- InScAl2N4 in P2/m: AM05 volume 10.1 Å³ per atom
- hexagonal sodium antimonide in P6_3/mmc, +2% uniaxial deformation along [1-100]: vdW-DF-cx volume 30.3 Å³ per atom [observed: unstrained Na3Sb (P63/mmc): volume 29.48 Å³/atom (diffraction)]
- TiV3O6 in R3: DFT-PBEsol lattice constant a 4.889 Å, lattice constant c 14.03 Å, density 5.091 g/cm³, mean distance to the nearest neighbour 1.950 Å, shortest distance from Ti to its first shell of neighbours 1.940 Å, longest distance from Ti to its first shell of neighbours 2.055 Å
- Au5HI4 in I4/mmm, fixed Au5HBr4 cell: PBE+D3(BJ) mean distance to the nearest neighbour 2.258 Å, mean distance from the I site to its 2 nearest neighbours 2.632 Å